[r²SCAN+SOC] TaNb2CN2 in Cm, monoclinic: cell volume per atom = 11.0 A^3/atom
[DFT (r2SCAN)] InB3P3Sb in P3m1, trigonal: mass density = 4.611 g/cm³, mean distance to the closest neighbouring atom = 2.091 Å, lattice parameter a = 3.529 Å, lattice constant c = 12.09 Å, B-site bond length averaged over the 4 nearest neighbours = 2.131 Å
[DFT (r2SCAN)] RbNaH2Cl4 in I422, tetragonal: mass density = 2.254 g/cm³, mean distance to the closest neighbouring atom = 1.979 Å, lattice parameter a = 6.906 Å, lattice constant c = 7.795 Å, Na-site bond length averaged over the 8 nearest neighbours = 3.247 Å
[hybrid DFT (HSE06)] Zr3TiSe8 in Cm, monoclinic: cell volume per atom = 22.7 A^3/atom
[RPA@r²SCAN] TiNbAs in P4/nmm, tetragonal: formation energy = -0.72 eV atom⁻¹
[DFT (LDA)] YC (yttrium monocarbide) in Cmcm, orthorhombic, with the lattice vectors of YB: D(E) averaged from about 0.2 eV below to about 0.2 eV above EF = 0.484 states/eV per atom, average vF = 4.440 10⁵ m/s
[MACE-MPA-0 (machine-learned potential)] Sr2AgP in R-3m, rhombohedral: formation energy = -0.69 eV atom⁻¹
[HISS+SOC] Pb4SSe2Te in P2/m, monoclinic, +1.6% (001) biaxial strain (remark: doubtful: the gap is so narrow that the bands may be crossed or inverted): computed bandgap = 0.10 eV
[SevenNet-0 (machine-learned potential)] Ca2ThTeS3 in Amm2: cell volume per atom = 29.1 A^3/atom
[DFT (PBEsol)] K2Y2SeS3 in Cm (remark: doubtful: it relaxed to a cell whose proportions differ from the given one's by over 8%): computed bandgap = 2.07 eV
[DFT (r2SCAN)] Mo2Si3C5 in R3m, -1% biaxial strain in the (0001) plane: D(E) averaged from about 0.2 eV below to about 0.2 eV above EF = 0.365 states/eV per atom, strain energy = 3.253 meV atom⁻¹, mean biaxial stress (tension positive) = -4.888 GPa
[optB88-vdW] LaPdZn2Si in I4mm, tetragonal: D(E) averaged from about 0.2 eV below to about 0.2 eV above EF = 0.401 states/eV per atom
[DFT (PBEsol)] Ba2Sr2As2O in I4/mmm, tetragonal: mass density = 5.087 g/cm³, mean distance to the closest neighbouring atom = 2.816 Å, lattice parameter a = 4.874 Å, lattice constant c = 16.92 Å, Sr-site bond length averaged over the 2 nearest neighbours = 2.437 Å
[DFT (r2SCAN)] MgY3N in Pm-3m, cubic: mass density = 4.360 g/cm³, mean distance to the closest neighbouring atom = 2.642 Å, lattice parameter a = 4.879 Å, Y-site bond length averaged over the 2 nearest neighbours = 2.440 Å
[hybrid DFT (HSE06)] NaSbTe2 in R3m, rhombohedral: computed minimum vertical band gap = 1.485 eV [expt.: NaSbTe2 (alloy, Fm-3m): band gap 0.47 eV]
[hybrid DFT (HSE06)] CoPt4 in I4/mmm, tetragonal: cell volume per atom = 14.8 A^3/atom